DFT results

Task: estimate the CHGNet 0.3.0 (machine-learned potential) result for Ga4Ni4Ru3FeMn4 [#215].
Answer: volume 12.7 Å³/atom

Q: What does GFN1-xTB (tight binding) give for ordered Ge0.2Si0.8 [#44]?
A: The volume is 22.4 Å³/atom.

Q: What does r2SCAN+D3(BJ) give for Hf2TeSe6 [#162]?
A: The volume is 26.1 Å³/atom.

Experimentally, CF4 (C2/c) at ambient pressure has a volume of 13.28 Å³/atom (diffraction).
Q: What does PET-OMAD-S+D3(BJ) (machine-learned potential) give for α-CF4 [C2/c] (at 1.5 GPa)?
A: The volume is 11.7 Å³/atom.